Simulation summary

Task: estimate the GGA-PBEsol result for ordered In0.25Ga0.75Se0.75S0.25 (space group #156) ((0001) biaxial strain, ε∥ = +2%, ε⊥ = 0).
Answer: electron effective mass m* 0.09 m_0

Q: What does r²SCAN give for Sn4S3Se4Te (space group P3m1)?
A: The DOS near EF (about ±0.4 eV) is 0.331 states/eV per atom.

Q: What does GGA-PBEsol give for CoNi2Sn6 (space group #139) (under biaxial strain of -0.8% in the (001) plane)?
A: The average volume per atom is 19.4 A^3/atom.

When unstrained LiNbO3 (R3c) is measured, the volume is 10.61 Å³/atom (293 K, diffraction).
Task: estimate the PET-MAD-S 1.6 (machine-learned potential) result for rhombohedral LiNbO3 (space group #161) (under biaxial strain of -3% in the (0001) plane).
Answer: average volume per atom 10.1 A^3/atom

Q: What does DFT-LDA give for In5AlN6 (space group #8) (ε_[100] = +1.5%, uniaxial)?
A: The average volume per atom is 14.5 A^3/atom.

Task: estimate the HSE06@PBE result for a two-dimensional structure of Sb2SeTe2 (in-plane strain: +1%, biaxial).
Answer: calculated band-gap energy 0.95 eV

Q: What does r²SCAN give for ordered Cd0.8Mg0.2Se (space group #119)?
A: The electron effective mass m* is 0.13 m_0.

Q: What does r²SCAN give for K2ThF6 (space group P-62m) (remark: without LO-TO splitting)?
A: The maximum zone-center phonon frequency (no LO-TO splitting) is 446 cm^-1.